Simulation summary

Within vdW-DF, BaPbZr$_{2}$O$_{6}$ in Pmm2, no. 25 (under biaxial strain of -3% in the (001) plane) is found to have an energy relative to the unstrained cell of 20.21 meV/atom and a mean in-plane stress, positive in tension of -6.205 GPa.
Al$_{6}$N$_{5}$P in Cm, no. 8 was studied in MACE-MPA-0 (machine-learned potential) (remark: without LO-TO splitting), where its highest zone-center phonon frequency equals 755 cm⁻¹.
Within GGA-PBE, In2MnSnTe4 in I-42m (+1.6% biaxial strain in the (001) plane) is found to have a largest spin moment on one atom of 3.950 μB.
Within rigid-ion Morse (force field), wurtzite magnesium monoxide (under biaxial strain of -3% in the (11-20) plane) (remark: without LO-TO splitting) is found to have a highest zone-center phonon frequency of 611 cm⁻¹. In the lab, unstrained MgO (rocksalt, Fm-3m) shows a highest zone-centre phonon of 401 cm⁻¹ (powder, IR absorption).
ZrWO4 in Pc was studied in GGA-PBEsol, where its density of states within about 0.4 eV of the Fermi level equals 0.372 states/eV per atom.
ordered ZnS$_{0.5}$Se$_{0.5}$ in P3m1, no. 156 was studied in MACE-MPA-0 (machine-learned potential), where its volume equals 22.0 Å³ per atom.
vanadium hemicarbide (V$_{2}$C) in P-3m1, no. 164 was studied in GGA-PBE, where its formation energy equals -0.52 eV per atom. In experiments on V2C (phase not stated), the formation enthalpy is -147.5 kJ/mol (298 K).
TiSiC$_{2}$ in P3m1, no. 156 (under biaxial strain of +1% in the (0001) plane) was studied in r²SCAN (remark: doubtful), where its mean electron effective mass equals 0.93 electron masses.
Within PBE+D3(BJ), WReSSe$_{3}$ in P3m1, no. 156 (under an applied pressure of 1 GPa) is found to have a net magnetic moment of 0.00 μB per atom.
2H-carborundum (under biaxial strain of +1.5% in the (0001) plane) was studied in GGA-PBE, where its volume equals 10.9 Å³ per atom. Experiment gives unstrained SiC (P63mc) a volume of 10.34 Å³/atom (diffraction).
NaAgO in F-43m, no. 216 was studied in GGA-PBE, where its lowest optical phonon at the zone centre (negative if imaginary) equals 101.3 cm⁻¹.
Within AM05, MgZnO2 in P-4m2 is found to have a theoretical band gap of 1.99 eV. Measurements on Mg0.5Zn0.5O (alloy) find a band gap of 4.5 eV (film, metastable solid solution).
ordered Al$_{0.25}$Ga$_{0.75}$P in P-43m, no. 215 (under biaxial strain of -1.5% in the (001) plane) was studied in GFN1-xTB (tight binding), where its volume equals 21.9 Å³ per atom.
chromous fluoride (CrF$_{2}$) in P2$_{1}$/c, no. 14 (uniaxial strain ∥ [100]: +1.5%) was studied in GGA-PBE, where its net magnetic moment equals 1.33 μB per atom.
Within GFN1-xTB (tight binding), ordered In$_{0.375}$Ga$_{0.625}$P in P3m1, no. 156 is found to have an elastic constant C44 of 26.94 GPa, a Poisson's ratio (Hill average) of 0.296, a Vickers hardness (empirical estimate) of 5.093 GPa, a longitudinal speed of sound in a polycrystal of 5.303 km/s, a transverse speed of sound in a polycrystal of 2.856 km/s and an elastic Debye temperature of 330.9 K.
indium monophosphide (InP) was studied in GW (G0W0 from LDA), where its theoretical band gap equals 1.27 eV. Experiment gives it a band gap of 1.35 eV (cubic (-43m)).